Calculated properties

crystal	symmetry	system	theory	remark	result	expt.
ordered Hf<sub>0.2</sub>Zr<sub>0.8</sub>N	Immm	(010) surface, 6.8 Å film	vdW-DF	-	WF 2.09 eV	-
ZnIn<sub>3</sub>Se<sub>3</sub>S	Pm-3m	-	r2SCAN	-	heat of formation -0.53 eV atom⁻¹	-
sinoite (Si<sub>2</sub>N<sub>2</sub>O)	-	(010) surface, 11.0 Å film	PBE	-	electron affinity (EA) 3.32 eV	-
BaAlSiH	P3m1	(11-20) surface, 10.8 Å film	PBEsol	-	electron affinity (EA) 3.29 eV	-
Nb3CN2	P-6m2	Sb substituting for Nb (next to 6 N), 1 in 12	PBEsol	-	lattice parameter a 2.984 angstrom; length of lattice vector c 8.615 angstrom; average distance from the dopant site to its 6 nearest neighbors 2.379 angstrom; relative change in volume per atom 2.241 %	-
GaP	-	(10-10) surface slab, about 10 Å thick, with As for the outermost P	PBE0@PBE	-	IP 5.48 eV	-
TiVSi<sub>4</sub>	P2<sub>1</sub>/m	(010) surface, 7.1 Å film	LDA	-	mean density of states in a window of roughly ±0.2 eV centred on E<sub>F</sub> 0.547 states/eV per atom	-
CaGaGeH	P3m1	(11-20) surface, 4.2 Å film	PBE0@PBE	-	calculated lowest direct band-gap energy E<sub>dir</sub> 2.422 eV	-
2H-TaS<sub>2</sub>	P6<sub>3</sub>/mmc	free-standing 2D crystal, 1 layer	optB88-vdW	doubtful: it includes the strain energy of another functional's geometry	heat of formation -1.20 eV atom⁻¹	-
GdLuO<sub>3</sub>	P3m1	Ca incorporated on the Lu sublattice, 16.7% Ca	PBEsol	-	total magnetization of the cell 41 Bohr magnetons; highest spin magnetic moment among all atomic sites 6.748 Bohr magnetons	-
ordered CoGe<sub>0.25</sub>Si<sub>0.75</sub>	R3	Ni incorporated on the Co sublattice (next to 6 Co, 1 Ge and 6 Si), 1 in 16	PBE	-	lattice parameter a 6.337 angstrom; length of lattice vector c 7.831 angstrom; average distance from the dopant site to its 13 nearest neighbors 2.578 angstrom; relative change in volume per atom 0.214 %	-
rock salt ScS	-	(110) surface, 9.1 Å film	r2SCAN+rVV10	-	calculated band gap 0.00 eV	bulk ScS (Fm-3m): band gap = 0 eV (metallic, no gap)